Calculated properties

DFT-LDA gives double perovskite Sr2CoMoO6 in I4/m a magnetic moment of 0.3 μB/atom.

PBEsol+D3(BJ) gives the NaAgIn2Te4 (100) surface in I-42m (d_slab = 9.6 Å) (remark: doubtful: it includes the strain energy of another functional's geometry) a surface energy of 0.8 J/m2.

DFT-LDA predicts that Ag5ZnIn in P4/mmm has a density of states within about 0.4 eV of the Fermi level of 0.335 states/eV per atom.

r²SCAN+D3(BJ)-ATM gives Lu2Zr2O7 in C2/m a formation energy of -3.7 eV/atom.

DFT-LDA gives the (100) surface of Nb2Rh in I4/mcm (12.4 Å film) a density of states within about 0.2 eV of the Fermi level of 1.106 states/eV per atom.

vdW-DF3-opt1 gives Si2GeSn in P-3m1 a calculated gap between filled and empty levels of 0.000 eV.

OFR2 predicts that the WAg (110) surface in Cmme (d_slab = 10.3 Å) has a density of states within about 0.2 eV of the Fermi level of 0.589 states/eV per atom.

HSE06 hybrid DFT gives the Cs2PtH4 (100) surface in P4_2/mnm (d_slab = 9.1 Å) a calculated smallest direct gap of 3.945 eV.

optPBE-vdW predicts that Co5InAl4 in P4/mmm has a calculated band gap of 0.0 eV.

HSE06 hybrid DFT gives the In5Ge (100) surface in Cmmm (d_slab = 10.6 Å) a density of states within about 0.2 eV of the Fermi level of 0.284 states/eV per atom.

r2SCAN meta-GGA gives the PtAu3 (11-20) surface in R-3m (d_slab = 4.3 Å) a surface energy of 1.4 J/m2.

r2SCAN meta-GGA gives ErAgSi in P-62m a volume of 20 Å³/atom.

r2SCAN meta-GGA gives a neutral Mo monovacancy (v_Mo) (site 2 of 2) in Mo3VSe8 in P-6m2 (36-atom simulation cell) (remark: doubtful) a net spin moment of the cell of 5.348 μB.

r2SCAN meta-GGA gives Cr substituting for Al in delafossite CuAlO2 in R-3m (1 in 16) a net spin moment of the cell of 3 μB and a largest spin moment on one atom of 2.562 μB.

DFT-LDA predicts that the BaScAuS3 (010) surface in P2_1/m (d_slab = 7.8 Å) has an ionization potential of 5.6 eV.

r²SCAN+SOC gives the Zr4PtCu (100) surface in I422 (d_slab = 6.6 Å) a work function of 3.3 eV.

r2SCAN meta-GGA predicts that the Hf2CSe (11-20) surface in R3m (d_slab = 8.4 Å) has a work function of 3.8 eV.

HSE06 hybrid DFT gives Ga3BP4 in Pmm2 a formation energy of -0.4 eV/atom.

r²SCAN+rVV10 predicts that the InGa4P4As (11-20) surface in R3m (d_slab = 7.9 Å) has an ionization potential of 5.5 eV.

GGA-PBEsol gives NiHg4 in Im-3m a density of states within about 0.4 eV of the Fermi level of 0.290 states/eV per atom.

PBEsol+DMFT gives the TaMnGe (10-10) surface in P-62m (d_slab = 5.6 Å) a largest lasting moment of a d shell in the paramagnet of 2.412 μB and a largest instantaneous moment of a d shell of 2.927 μB.

r2SCAN meta-GGA predicts that Pb substituting for Ag in chalcopyrite AgAlS2 in I-42d (1 in 8) has a calculated widest gap near the Fermi level of 2.046 eV and a calculated gap between filled and empty levels of 0.000 eV. Experimentally, undoped AgAlS2 (I-42d) has a band gap of 3.19 eV (single crystal, 300 K, thermoreflectance).

r2SCAN meta-GGA gives Pd substituting for Cu in Au5Cu2InSn8 in P-1 (1 in 4) a density of states within about 0.4 eV of the Fermi level of 0.364 states/eV per atom.

HSE12s gives Sc5GeSe3S2 in Cm a volume of 21 Å³/atom.

r2SCAN meta-GGA gives the Rb2RuCl4Br2 (100) surface in I4/mmm (d_slab = 3.6 Å) an ionization potential of 6.0 eV.

HSE06 hybrid DFT gives the Ba2PdAu6Si (11-20) surface in R-3m (d_slab = 9.9 Å) a work function of 3.9 eV.

r2SCAN meta-GGA predicts that the L12 PtCu3 (111) surface (d_slab = 10.6 Å) has a surface energy of 1.6 J/m2.

PET-MAD-S 1.6 (machine-learned potential) predicts that the Ti2PtSi2 (100) surface in P4/mbm (d_slab = 12.4 Å) has a surface energy of 2.1 J/m2.

HSE06 hybrid DFT predicts that the In2Ga2N3As (11-20) surface in R3m (d_slab = 7.1 Å) has a calculated band gap of 1.0 eV.

HSE06+D3(BJ) predicts that Sb6Se2Te7 in Cm has a calculated widest gap near the Fermi level of 0.470 eV and a calculated gap between filled and empty levels of 0.470 eV.

HSE06+D3 gives a two-dimensional crystal of WMoSe2Te2 in Cm (3-layer) a mean distance to the nearest neighbour of 2.573 Å, a height between the outermost atoms of 17.55 Å and a mean spacing of the layers of 6.958 Å.

r2SCAN meta-GGA gives the Zr2Co2Sn (110) surface in Cmmm (d_slab = 14.9 Å) a surface energy of 1.9 J/m2.